[hybrid DFT (HSE06)] Rb4K8SbAsBi2 [Imm2], at 1 GPa: calculated band gap = 0.59 eV
[rev-vdW-DF2] Bi4Te3S3 [Cm, monoclinic]: calculated band gap = 0.75 eV [experiment: Bi2Te1.5S1.5 (alloy, R-3m): band gap = 0.2 eV (ARPES at 10-80 K)]
[DD-PBE0] BaNiO3 [P63mc, hexagonal]: calculated band gap = 2.90 eV
[r²SCAN+D3(BJ)] thiourea phase I (CH4N2S), P = 1 GPa: calculated band gap = 3.59 eV